DFT results

CsIn(CO3)2 (R-3) was studied in HSE, where its volume per atom equals 15.3 A^3/atom.
Within r²SCAN, for the best-conducting or the mean polarisation, Y2PdGe3 (P6/mmm) (remark: above a zero of ε1 at 0.85 eV that is too damped to count) is found to have a lowest plasmon energy for the most conductive or the average polarisation of 15.20 eV.
Within r²SCAN+rVV10, Sr2AuBi (Fm-3m) is found to have a volume per atom of 30.9 A^3/atom.
Within r²SCAN+rVV10, ScInS2Cl2 (Pmm2) is found to have a calculated electronic band gap of 2.10 eV.
TlGaSn2Se6 (P1) was studied in HSE, where its calculated electronic band gap equals 2.46 eV. When TlGaSn2Se6 (trigonal, R3) is measured, the band gap is 1.86 eV.
Within r²SCAN+rVV10, Cs3Sn2Cl7 (I4/mmm) is found to have a calculated electronic band gap of 1.36 eV.
Within vdW-DF3-opt2, AgMgCl3 (R-3) is found to have a volume per atom of 21.9 A^3/atom.
LiCu (Pm-3m) was studied in r²SCAN, where its ΔEf equals 0.09 eV per atom.
Within r²SCAN, of the electrons alone, at long wavelengths, AuInCl4 (C2/c) is found to have a birefringence of 0.105 and a n of 1.860.
Within r²SCAN, BaLa2ZnS5 (I4/mcm) is found to have an isotropic average of the lattice thermal conductivity tensor at room temperature without isotopic disorder (phonon Boltzmann equation, r2SCAN meta-GGA) of 1.39 W/m-K and a τ_4ph⁻¹/τ_tot⁻¹ for heat-carrying modes (r2SCAN-BTE, T = 300 K) of 9 %.
Within r²SCAN+rVV10, Mg2In3N2 (I4/mmm) is found to have a ρ_calc of 5.12 g/cm3, an atomisation energy per atom of 3.41 eV per atom and a density of states at the Fermi level of 0.216 per eV per atom.
Within r²SCAN, Na2AuP (Cmcm) (remark: without LO-TO splitting) is found to have a highest phonon wavenumber at q = 0 (without LO–TO splitting) of 344 1/cm.
Within r²SCAN+rVV10 with independent particles and HSE06's gap, where absorption reaches 1 per μm, CsZnAs (P6_3/mmc) is found to have an absorption onset (α = 1 μm⁻¹) of 1.17 eV.
Tl2SnSb2S6 (P-3) was studied in r²SCAN+rVV10, where its calculated electronic band gap equals 1.28 eV.
Pt3HgTl2 (P6/mmm) was studied in r²SCAN+rVV10, where its volume per atom equals 21.2 A^3/atom.
Within HSE, α-zirconium diiodide is found to have a calculated electronic band gap of 0.65 eV. When ZrI2 (P21/m) is measured, the band gap is 0.1 eV (α (β-MoTe2 type), approximate, electrical).
RbTlI2 (P4/mmm) was studied in r²SCAN+rVV10, where its ΔEf equals -1.20 eV per atom.
BaCd2Pb2 (I4/mmm) was studied in r²SCAN, where its α_sol (flat surface) equals 43 %, its −ε′/ε″ (532 nm) equals 0.20, its R at 532 nm equals 57 %, its visible light transmittance of a film 10 nm thick equals 21 % and its difference in %R between polarizations (λ = 532 nm) equals 14 points.
RbNaZrSe3 (C2/c) was studied in r²SCAN+rVV10 (remark: without LO-TO splitting), where its highest phonon wavenumber at q = 0 (without LO–TO splitting) equals 293 1/cm.
Within r²SCAN, MgHgZn (P6_3/mmc) is found to have a ρ_calc of 8.50 g/cm3, an atomisation energy per atom of 1.33 eV per atom and a density of states at the Fermi level of 0.257 per eV per atom.
CsCl-type LiPd (Pm-3m) was studied in GGA-PBEsol, where its phonon-limited electrical resistivity at room temperature in the lowest-resistivity direction equals 3.40 μΩ-cm, its maximum-to-minimum directional resistivity ratio equals 1.00, its resistivity due to phonon scattering at 77 K, calculated with Ziman's formula equals 0.60 μΩ-cm, its temperature coefficient of the phonon-limited resistivity at room temperature equals 0.37 % per K, its Drude scattering time τ at room temperature equals 28.1 fs and its ħω_p (PBEsol) equals 7.15 eV.
Zr2Ni12P7 (P-6) was studied in r²SCAN, where its volume per atom equals 11.8 A^3/atom. Experimentally, it has a volume of 11.93 Å³/atom (diffraction).
Ag2CO3 (P21/m) was studied in r²SCAN+D4, where its conduction-band effective mass equals 0.73 m_e.
Hg2BOF3 (Cm) was studied in HSE, where its calculated Eg (direct) equals 3.47 eV.
SrCdZnO3 (Cmcm) was studied in r²SCAN, where its ρ_calc equals 5.48 g/cm3, its formation energy with respect to competing phases equals 120 meV/atom and its atomisation energy per atom equals 3.99 eV per atom.
Cs2Sn2BrCl5 (P2_1/c) was studied in r²SCAN, where its r2SCAN electronic dielectric constant equals 3.50.
GeTe3I2 (P-3m1) was studied in r²SCAN+rVV10, where its ΔEf equals -0.10 eV per atom.
Cd2SbI (R-3m) was studied in r²SCAN+rVV10, where its magnetic moment per atom equals 0.00 μB/atom.
AgS (P6_3/mmc) was studied in r²SCAN, for the best-conducting or the mean polarisation, where its lowest plasmon energy for the most conductive or the average polarisation equals 1.66 eV.
Within r²SCAN, MgPd6BBi (P4_2/mmc) is found to have a ρ_calc of 10.52 g/cm3, an atomisation energy per atom of 4.27 eV per atom and a density of states at the Fermi level of 0.44 per eV per atom.
Within r²SCAN, CsRbCl2F2 (I4mm) is found to have a volume per atom of 26.9 A^3/atom.
Within HSE, NaCuO (Cmcm) is found to have a calculated Eg (direct) of 2.59 eV.